Calculated properties

With r²SCAN, we obtain for ZnCuPb2O4 in P4/mmm, #123 an average volume per atom of 15.8 A^3/atom.

With LDA, we obtain for Ti2MoCu in Fm-3m an average volume per atom of 14.1 A^3/atom.

Calculations on Au2PtHf in P4/mmm, #123 with HSE12s yield an average volume per atom of 17.8 A^3/atom.

Calculations on ZnPbSb2 in I-42d with GGA-PBEsol yield an average volume per atom of 32.4 A^3/atom.

Calculations on VGaLi2O4 in I-4, #82 with r²SCAN yield an average volume per atom of 11.0 A^3/atom.

With HSE06, we obtain for Sn2Sb2Se5 in Cm, #8 an average volume per atom of 28.6 A^3/atom.

With GGA-PBEsol, we obtain for VRuIr6 in P4/mmm an average volume per atom of 13.8 A^3/atom.

Calculations on AlNiCoNb in F-43m, #216 (pressurized to 4.5 GPa) with GGA-PBEsol yield an average volume per atom of 12.6 A^3/atom.

Measurements on SnBa2O4 (I4/mmm) find a volume of 16.17 Å³/atom (diffraction). Calculations on SnBa2O4 in Pbam, #55 with GGA-PBEsol yield an average volume per atom of 16.6 A^3/atom.

With PET-OMat-S+D3(BJ) (machine-learned potential), we obtain for Bi2S2Se in R-3m, #166 (+0.8% uniaxial strain parallel to [1-100]) an average volume per atom of 26.7 A^3/atom.

Calculations on GaYMgGe2 in P3m1, #156 with r²SCAN yield an average volume per atom of 21.7 A^3/atom.

Calculations on AlLuO3 in P21/m, #11 with GGA-PBEsol yield an average volume per atom of 12.6 A^3/atom.

Calculations on kesterite SnZnAg2Te4 (+1.5% isotropic strain within the (001) plane) with HSEsol yield an average volume per atom of 31.4 A^3/atom.

With PET-MAD-S 1.6 (machine-learned potential), we obtain for Ta2HfC2Si in I4mm an average volume per atom of 14.3 A^3/atom.

Calculations on SnAg2Te3 in Cmc21, #36 with LDA yield an average volume per atom of 31.9 A^3/atom.

With GGA-PBEsol, we obtain for InSc2LaN4 in I4/mmm, #139 an average volume per atom of 13.5 A^3/atom.